Simulation summary

[PET-OMat-S (machine-learned potential)] RuNiGe2 (space group Pmc2_1): ΔHf = -0.26 eV atom⁻¹
[rigid-ion Morse (force field)] GeSi3O8 (space group Cmmm): volume = 8.6 Å³ per atom
[PET-MAD-S 1.6 (machine-learned potential)] HfTaSi2 (space group Pmmm): shear modulus (VRH average) = 53.73 GPa, Young's modulus (Voigt–Reuss–Hill average) = 142.8 GPa
[GFN1-xTB (tight binding)] SnGe (space group R-3m), -4.5% biaxial strain in the (11-20) plane: volume = 27.5 Å³ per atom
[PET-OMat-S+D3(BJ) (machine-learned potential)] InGaSeTe (space group P-6m2): stiffness matrix element C44 = 7.89 GPa, ν (Hill average) = 0.280
[PET-OMAD-S (machine-learned potential)] Ge3STe2 (space group P-3m1): minimum optical phonon frequency ω_min at the Γ point (imaginary modes negative) = -91.74 cm⁻¹
[LAK] Ag2Nb8O21 (space group C2/m): electron band mass = 1.74 m_e
[SCAN] MnFeSb (space group P-62m), on the lattice of MnFeAs: magnetization M = 1.50 μ_B/atom
[DFT (PBE)] Zn2InGaO5 (space group P63/mmc), +1.5% biaxial strain in the (0001) plane: strain along the (0001) plane normal = -1.352 %
[DFT (PBE)] MgZn5O6 (space group P31m), -2.25% biaxial strain in the (0001) plane: strain along the (0001) plane normal = 2.056 %
[DFT (PBE)] HfZr2TiO8 (space group Cmmm): minimum optical phonon frequency ω_min at the Γ point (imaginary modes negative) = 50.39 cm⁻¹, average high-frequency dielectric constant = 5.593, long-wavelength index of refraction (isotropic average) = 2.365
[DFT (r2SCAN)] Rb4Cd2CS2 (space group P4/mmm): volume = 30.0 Å³ per atom
[DFT (PBEsol)] Ba2MnVO6 (space group P4/mmm): bulk modulus B = 168 GPa
[DFT (r2SCAN)] Ta2NbW2C5 (space group C2/m): ΔHf = -0.34 eV atom⁻¹
[DFT (r2SCAN)] K2CaC2O6 (space group R-3m), -3% biaxial strain in the (0001) plane (remark: doubtful): directional harmonic mean hole mass ⟨1/mh*⟩⁻¹ = 2.083 m_e
[r2SCAN+rVV10] CrF2 (space group P2_1/c), -1.2% biaxial strain in the (100) plane: volume = 12.7 Å³ per atom; vs expt.: unstrained CrF2 (P21/c): volume = 12.96 Å³/atom (diffraction)
[DFT (PBEsol)] Li2La2Ti3O10 (space group I4/mmm), at 12 GPa: directional harmonic mean hole mass ⟨1/mh*⟩⁻¹ = 1.259 m_e
[HSE06@PBE] CaI2 (space group P42/mnm): calculated E_gap = 4.59 eV; vs expt.: CaI2 (P-3m1): band gap = 6.0 eV
[DFT (PBE)] CuAlCr4S8 (space group F-43m), at 8 GPa: magnetization M = 0.85 μ_B/atom
[PBE+D3(BJ)] WMoS4 (space group P-6m2): a-axis lattice constant = 3.152 Å, c lattice constant = 12.12 Å, crystallographic density Dx = 6.501 g cm⁻³, ⟨dNN⟩ = 2.404 Å
[DFT (PBEsol)] Zn2STe (space group P3m1): calculated lowest direct band-gap energy E_dir = 0.283 eV
[PET-OMat-S (machine-learned potential)] CdAs2O6 (space group P-31m): shear modulus (VRH average) = 58.74 GPa, Young's modulus (Voigt–Reuss–Hill average) = 152.8 GPa, stiffness matrix element C11 = 296.2 GPa, stiffness matrix element C12 = 126.1 GPa, stiffness matrix element C13 = 61.41 GPa, stiffness matrix element C33 = 150.8 GPa
[DFT (PBEsol)] HfSi5C4Ge2 (space group Pmm2): calculated E_gap = 0.00 eV
[MACE-MPA-0 (machine-learned potential)] MgCdZn4O6 (space group P2/m): shear modulus (VRH average) = 53.14 GPa, Young's modulus (Voigt–Reuss–Hill average) = 143.3 GPa, ν (Hill average) = 0.348, vL (polycrystal) = 5.969 km s⁻¹, polycrystalline transverse sound velocity = 2.882 km s⁻¹, Debye temperature from elastic constants = 437.8 K